4H-Ge by r²SCAN → a-axis lattice constant 4.005 angstrom, c lattice constant 13.13 angstrom; vs measured: a = 3.99, c = 13.107 Å (4-layer polytype, powder X-ray diffraction refinement)
FeCo3Pd2 in #164 by r²SCAN → a-axis lattice constant 2.664 angstrom, c lattice constant 12.36 angstrom, ρ_calc 9.741 g/cm^3, mean nearest-neighbour (NN) spacing 2.529 angstrom, min. internuclear distance 2.428 angstrom
Cs2PbZn2S4 in #12, point defect Te_{S} (3-fold site), 1 in 12 by r²SCAN → a-axis lattice constant 16.18 angstrom, b-axis length 4.131 angstrom, c lattice constant 8.236 angstrom, mean distance between the dopant and its 3 nearest neighbours 2.744 angstrom, ΔV_atom/V_atom 3.034 %
Ge2Si5C in #156, point defect Ga_{Si} (site 3 of 5), 5% Ga by r²SCAN → a-axis lattice constant 3.706 angstrom, c lattice constant 12.36 angstrom, mean distance between the dopant and its 4 nearest neighbours 2.371 angstrom, ΔV_atom/V_atom 0.129 %
BaPtAs2O8 in #12, point defect Bi_{As}, 1 in 6 by HSE → a-axis lattice constant 8.304 angstrom, b-axis length 5.478 angstrom, c lattice constant 7.918 angstrom, mean distance between the dopant and its 4 nearest neighbours 1.986 angstrom, ΔV_atom/V_atom 2.250 %
YVO3 in #62, point defect Ba_{Y}, 12.5% Ba by r²SCAN → a-axis lattice constant 5.598 angstrom, b-axis length 7.612 angstrom, c lattice constant 5.330 angstrom, mean distance between the dopant and its 8 nearest neighbours 2.659 angstrom, ΔV_atom/V_atom 1.181 %
BaSrMg2Bi4 in I4mm, As substituting for Bi (site 2 of 3), 1 in 20 by r²SCAN → a-axis lattice constant 4.660 angstrom, c lattice constant 24.44 angstrom, mean distance between the dopant and its 4 nearest neighbours 2.724 angstrom, ΔV_atom/V_atom -1.023 %
Mo3Se4 in R-3, Te substituting for Se (3-fold site), 3.12% Te by r²SCAN → a-axis lattice constant 9.742 angstrom, c lattice constant 11.33 angstrom, mean distance between the dopant and its 3 nearest neighbours 2.739 angstrom, ΔV_atom/V_atom 0.381 %
FrRb4H5 in Immm, O substituting for H (site 1 of 3), 1 in 15 by HSE → a-axis lattice constant 4.328 angstrom, b-axis length 6.060 angstrom, c lattice constant 21.71 angstrom, mean distance between the dopant and its 6 nearest neighbours 3.017 angstrom, ΔV_atom/V_atom -1.518 %
CdSiAs2 in P-4m2, B substituting for Si, 1 in 8 by r²SCAN → a-axis lattice constant 3.893 angstrom, c lattice constant 6.175 angstrom, mean distance between the dopant and its 4 nearest neighbours 2.152 angstrom, ΔV_atom/V_atom -2.639 %
BeHg2Te3 in #8, point defect Ag_{Hg}, 1 in 12 by r²SCAN → a-axis lattice constant 7.633 angstrom, b-axis length 13.13 angstrom, c lattice constant 7.219 angstrom, mean distance between the dopant and its 4 nearest neighbours 2.773 angstrom, ΔV_atom/V_atom -0.809 %
Ti2V3Ir in #166 by r²SCAN → a-axis lattice constant 4.978 angstrom, c lattice constant 12.45 angstrom, ρ_calc 8.217 g/cm^3, mean nearest-neighbour (NN) spacing 2.638 angstrom, mean nearest-neighbour (NN) distance of titanium for a coordination number of 16 2.972 angstrom
CsAuTeSe2 in #15 by HSE → a-axis lattice constant 6.884 angstrom, b-axis length 13.88 angstrom, c lattice constant 8.084 angstrom, ρ_calc 5.488 g/cm^3, mean nearest-neighbour (NN) spacing 2.693 angstrom, β angle of the conventional unit cell 105.4 deg
Mg2GeO4 in #227, point defect S_{O}, 1 in 32 by r²SCAN → a-axis lattice constant 8.322 angstrom, average distance from the dopant atom to the nearest neighboring atom 2.094 angstrom, ΔV_atom/V_atom 2.705 %
Cd3ZnSe4 in #215, point defect Li_{Zn}, 1 in 4 by r²SCAN → a-axis lattice constant 6.024 angstrom, mean distance between the dopant and its 4 nearest neighbours 2.537 angstrom, ΔV_atom/V_atom 0.092 %
epsilon-InSe, point defect Ti_{In} (site 2 of 2), 1 in 16 by r²SCAN+D3(BJ) → a-axis lattice constant 4.015 angstrom, c lattice constant 16.88 angstrom, mean distance between the dopant and its 4 nearest neighbours 2.560 angstrom, ΔV_atom/V_atom -0.413 %
SrRh2P2 in #154, point defect Fe_{Rh} (site 2 of 2), 1 in 12 by r²SCAN → a-axis lattice constant 6.678 angstrom, c lattice constant 7.049 angstrom, mean distance between the dopant and its 4 nearest neighbours 2.175 angstrom, ΔV_atom/V_atom -1.272 %
In5Al3PSb7 in #6, point defect Sn_{Sb} (site 4 of 7), 1 in 14 by r²SCAN → a-axis lattice constant 7.717 angstrom, b-axis length 4.461 angstrom, c lattice constant 14.92 angstrom, mean distance between the dopant and its 4 nearest neighbours 2.711 angstrom, ΔV_atom/V_atom -0.020 %
Sc3N2 in #166, point defect S_{N}, 1 in 14 by r²SCAN → a-axis lattice constant 3.249 angstrom, c lattice constant 24.14 angstrom, mean distance between the dopant and its 6 nearest neighbours 2.442 angstrom, ΔV_atom/V_atom 2.569 %
BaI2 in P31m, Br substituting for I (4-fold site), 1 in 18 by r²SCAN → a-axis lattice constant 9.188 angstrom, c lattice constant 5.214 angstrom, mean distance between the dopant and its 4 nearest neighbours 3.350 angstrom, ΔV_atom/V_atom -1.180 %
FePtNi2 in #6 by r²SCAN → a-axis lattice constant 5.173 angstrom, b-axis length 3.649 angstrom, c lattice constant 8.207 angstrom, ρ_calc 12.48 g/cm^3, mean nearest-neighbour (NN) spacing 2.558 angstrom, β angle of the conventional unit cell 108.3 deg
Pd2Au7 in #162, point defect Ni_{Au} (next to 6 Au and 6 Pd), 1 in 21 by r²SCAN → a-axis lattice constant 4.986 angstrom, c lattice constant 6.968 angstrom, mean distance between the dopant and its 12 nearest neighbours 2.807 angstrom, ΔV_atom/V_atom -1.347 %
chalcopyrite ZnSnAs2, point defect Mo_{Sn}, 1 in 8 by r²SCAN → a-axis lattice constant 5.852 angstrom, c lattice constant 11.68 angstrom, mean distance between the dopant and its 4 nearest neighbours 2.479 angstrom, ΔV_atom/V_atom -1.126 %
KPbIrH6 in #156, point defect Sn_{Ir}, 12.5% Sn by r²SCAN → a-axis lattice constant 5.218 angstrom, c lattice constant 5.255 angstrom, mean distance between the dopant and its 6 nearest neighbours 1.877 angstrom, ΔV_atom/V_atom 4.097 %
CoPt2Ni in #8, point defect Cu_{Ni} (site 3 of 3), 1 in 12 by r²SCAN → a-axis lattice constant 5.399 angstrom, b-axis length 5.401 angstrom, c lattice constant 11.26 angstrom, mean distance between the dopant and its 12 nearest neighbours 2.668 angstrom, ΔV_atom/V_atom 0.124 %
1T-SiTe2 in P-3m1, Re substituting for Si, 11.1% Re by r²SCAN+rVV10 → a-axis lattice constant 3.824 angstrom, c lattice constant 6.611 angstrom, mean distance between the dopant and its 6 nearest neighbours 2.661 angstrom, ΔV_atom/V_atom -0.615 %
Ba4SSe3 in #166 by r²SCAN → a-axis lattice constant 4.660 angstrom, c lattice constant 45.67 angstrom
Cd2Zn3SSe4 in #5 by r²SCAN → a-axis lattice constant 12.92 angstrom, b-axis length 5.811 angstrom, c lattice constant 9.100 angstrom
Sc7GaN8 in C2/m, O substituting for N (site 2 of 4), 1 in 24 by r²SCAN → a-axis lattice constant 13.86 angstrom, b-axis length 3.152 angstrom, c lattice constant 10.44 angstrom, mean distance between the dopant and its 6 nearest neighbours 2.289 angstrom, ΔV_atom/V_atom -0.148 %
Sr2Pd4SnSb3 in P-4m2 by r²SCAN → a-axis lattice constant 4.631 angstrom, c lattice constant 10.87 angstrom
TiCoAl4 in #38 by r²SCAN → a-axis lattice constant 3.824 angstrom, b-axis length 3.925 angstrom, c lattice constant 11.40 angstrom
Cd3SnTe4 in #121, point defect Al_{Sn}, 1 in 4 by r²SCAN → a-axis lattice constant 6.703 angstrom, c lattice constant 13.24 angstrom, mean distance between the dopant and its 4 nearest neighbours 2.709 angstrom, ΔV_atom/V_atom -2.030 %